First-principles data

- Cd4HgZnS6 (P3m1), on the lattice of Cd4HgZnSe6: Stillinger-Weber (force field) lowest optical phonon at the zone centre (negative if imaginary) 36.15 cm⁻¹
- Sb2SnSe5 (P1), biaxially strained by -0.8% in the (001) plane: rVV10 volume 33.0 Å³ per atom
- GeSi7 (Cm), biaxially strained by -1.6% in the (001) plane: r²SCAN volume 20.0 Å³ per atom
- L21 InPd2Sc: HSE06 (remark: without LO-TO splitting) highest zone-center phonon frequency 210 cm⁻¹
- SrPtGe3 (I4mm), at 5 GPa: HSE12 calculated band gap 0.00 eV [experimental value: SrPtGe3 (BaNiSn3 type, I4mm) at ambient pressure: band gap = 0 eV (a metal, no gap)]
- BiFeTe (P21/c): r²SCAN (remark: doubtful: the cells may differ in a second way, such as a distortion that only some of them made, so their differences needn't come from the stated change) lowest optical phonon at the zone centre (negative if imaginary) 66.37 cm⁻¹
- ZnY3 (P4/mmm): PBEsol elastic Debye temperature 268.0 K
- 4H-SiC, biaxially strained by -1.5% in the (10-10) plane: r²SCAN volume 10.1 Å³ per atom [experimental value: unstrained SiC (R3m): volume = 10.34 Å³/atom (diffraction)]
- InCdAs2 (P2/m): optB88-vdW volume 25.6 Å³ per atom
- B2 BaTe, biaxially strained by -0.5% in the (001) plane: vdW-DF-cx calculated smallest direct gap 0.926 eV
- Cs2K2OCl2 (I4/mmm): SevenNet-l3i5 (machine-learned potential) bulk modulus 18 GPa
- ZnZr2Mg (P4/mmm): SG4 density of states within about 0.2 eV of the Fermi level 0.901 states/eV per atom
- IrGe (P63/mmc): HSE06 (remark: doubtful: it includes the strain energy of another functional's geometry) formation energy -0.38 eV per atom [experimental value: IrGe (Pnma): formation enthalpy = -66.21 kJ/mol (direct synthesis calorimetry)]
- Bi2CeLi3 (P-3m1): LDA calculated band gap 0.00 eV
- Si5C4Ge (I-4): PBEsol bulk modulus 177 GPa
- Al2RuY (Cmcm): PET-OMat-S (machine-learned potential) volume 18.9 Å³ per atom